First-principles data

formula	space group	system	experiment	functional	remark	result
cubic Ba₂ZrNbO₆	#225	external pressure of 4 GPa	-	HSE	-	calculated energy band gap 0.0 eV
HfTaPdSb3	I212121	-	-	GGA-PBEsol	-	volume per atom 21 A^3/atom
rhombohedral PtN₂O₂	#166	+1.5% equibiaxial strain in (0001)	-	LDA	doubtful: it relaxed to a cell whose proportions differ from the given one's by over 8%	volume per atom 12 A^3/atom
tetragonal CdZn₂S₃	#119	+1.5% equibiaxial strain in (001)	-	r²SCAN	-	strain perpendicular to the (001) plane -1.920 %
L12 PtNi₃	#221	+2% equibiaxial strain in (110), other strain components zero	-	GGA-PBEsol	-	DOS within ~0.2 eV of E_F 1.645 states/eV per atom; Fermi velocity averaged over the Fermi surface 2.508 10⁵ m/s; spin polarization around the Fermi energy -66.78 %; maximum local spin moment 0.741 μ_B; strain-induced change in total energy 15.41 meV per atom; direction-averaged in-plane stress σ_ip (positive for tension) 10.03 GPa
orthorhombic SbNS₂Cl₆	#71	external pressure of 1.5 GPa	-	r2SCAN+D3(BJ)	without LO-TO splitting	highest-frequency Γ mode without LO–TO splitting 1556 cm^-1
tetragonal Sc₃Ru₂Si	#123	-	-	optPBE-vdW	-	formation energy per atom -0.7 eV atom⁻¹
3R-niobium disulphide	-	[11-20], [1-100] shear strain component = +2.25%	-	r2SCAN+D3(BJ)	-	DOS within ~0.2 eV of E_F 0.911 states/eV per atom; Fermi velocity averaged over the Fermi surface 2.212 10⁵ m/s; strain-induced change in total energy 1.850 meV per atom; τ 1.344 GPa
tetragonal BaInGa₃	#119	-	-	r2SCAN+rVV10	-	volume per atom 24 A^3/atom
monoclinic Na₂CaHfTe₄	#10	-2.4% equibiaxial strain in (001)	-	HSE	-	cell length a 7.431 angstrom; length of lattice vector b 4.199 angstrom; lattice parameter c 7.962 angstrom; mass per unit volume 5.412 g/cm3; average nearest-neighbor distance 3.002 angstrom; minimum first-shell distance around Te 2.885 angstrom
defect chalcopyrite cadmium thioaluminate	-	-	band gap = 3.82 eV (single crystal, 295 K, transmittance and reflectance)	HSE06@PBE	-	calculated energy band gap 4.0 eV
trigonal CdHg₃Zn₂Se₆	#156	-	-	PET-MAD-S 1.6 (machine-learned potential)	-	lowest optical-branch frequency at the BZ center (negative for an imaginary mode) 18.01 cm^-1; isotropic average of the lattice thermal conductivity tensor at 300 K 0.710 W m-1 K-1; κ_ph(300 K) perpendicular to the c axis 0.852 W m-1 K-1; κ_L along the c axis at 300 K 0.427 W m-1 K-1; isotopically pure lattice thermal conductivity κ_pure at 300 K, averaged over x, y and z 0.716 W m-1 K-1
InGa3Al2As6	Pmm2	-	-	r²SCAN	-	calculated energy band gap 1.0 eV
rhombohedral tin sesquioxide (Sn₂O₃)	#148	+2.4% equibiaxial strain in (0001), other strain components zero	-	r2SCAN+rVV10	without LO-TO splitting	highest-frequency Γ mode without LO–TO splitting 625 cm^-1
orthorhombic ordered Mg₀.₄Cd₀.₆S	#44	+1% equibiaxial strain in (100)	-	HISS	-	calculated energy band gap 3.1 eV
rhombohedral gallium(III) oxide (Ga₂O₃)	#148	-	Ga2O3 (C2/m): band gap = 4.66 eV	HSE	-	calculated energy band gap 4.6 eV
orthorhombic ordered Mg₀.₅Zn₀.₅Cu	#65	cell parameters taken from MgPd₂Zn	-	r²SCAN	-	DOS within ~0.2 eV of E_F 0.284 states/eV per atom; Fermi velocity averaged over the Fermi surface 11.17 10⁵ m/s; Drude plasma energy ħω_p averaged over directions 8.671 eV; product of resistivity and electron mean free path, averaged over directions 8.403 10⁻¹⁶ Ω m²
rhombohedral BaRhInSn	#160	-	-	r²SCAN	-	intrinsic resistivity at 300 K 52 uOhm cm
orthorhombic RuNi	#59	-	-	HISS	-	DOS within ~0.2 eV of E_F 0.660 states/eV per atom; Fermi velocity averaged over the Fermi surface 5.214 10⁵ m/s
tetragonal Fe₃Zn	#123	-	-	PBEsol+DMFT	-	long-time d-shell moment in the paramagnet (maximum over sites) 1.873 μ_B; highest instantaneous on-site magnetic moment of the d electrons 2.428 μ_B
rhombohedral LaH₂Br	#166	-	-	r2SCAN+rVV10	-	average electron effective mass 2.45 m₀
rhombohedral K₄ZnBi₂	#166	-	-	PET-OMAD-S (machine-learned potential)	-	Voigt–Reuss–Hill shear modulus 5.70 GPa; isotropic Young's modulus in the Voigt–Reuss–Hill (VRH) scheme 14.70 GPa; elastic modulus C11 21.28 GPa; elastic modulus C12 7.59 GPa; elastic modulus C13 4.58 GPa; elastic modulus C33 28.37 GPa
Sr2AlO3H	I4mm	-1.5% biaxial strain in the (110) plane	-	r²SCAN	-	strain perpendicular to the (110) plane 0.493 %
rhombohedral InGa₃Al₄Sb₈	#160	-	-	r²SCAN	-	lowest optical-branch frequency at the BZ center (negative for an imaginary mode) 24.29 cm^-1
trigonal Ti₃WAl₂	#164	-	-	r²SCAN	-	formation energy per atom -0.4 eV atom⁻¹
orthorhombic LiAgTe	#67	-	-	DSH	-	calculated min. direct gap 3.512 eV
2H-zinc sulphide	-	[1-100], [0001] shear strain component = +4.5%	unstrained ZnS (2H, P63mc): band gap = 3.91 eV (2 K, gap at Gamma)	vdW-DF3-opt2	-	calculated energy band gap 1.9 eV
NaGeAs	R3m	-	-	PET-OMat-S (machine-learned potential)	-	lowest optical-branch frequency at the BZ center (negative for an imaginary mode) 97.06 cm^-1; isotropic average of the lattice thermal conductivity tensor at 300 K 3.895 W m-1 K-1; κ_ph(300 K) perpendicular to the c axis 5.044 W m-1 K-1; κ_L along the c axis at 300 K 1.597 W m-1 K-1; isotopically pure lattice thermal conductivity κ_pure at 300 K, averaged over x, y and z 3.966 W m-1 K-1
trigonal Si₆GeC₅	#157	[1-100], [0001] shear strain component = +4.5%	-	r²SCAN	without LO-TO splitting	highest-frequency Γ mode without LO–TO splitting 820 cm^-1
cubic Ag₃Cd	#221	cell parameters taken from Ag₃In	-	WC	-	DOS within ~0.2 eV of E_F 0.279 states/eV per atom; Fermi velocity averaged over the Fermi surface 12.52 10⁵ m/s
orthorhombic NbAu₂Ga	#65	-	-	MACE-MPA-0 (machine-learned potential)	-	volume per atom 17 A^3/atom
trigonal Ta₆CN₂	#149	-	-	BEEF-vdW	-	volume per atom 14 A^3/atom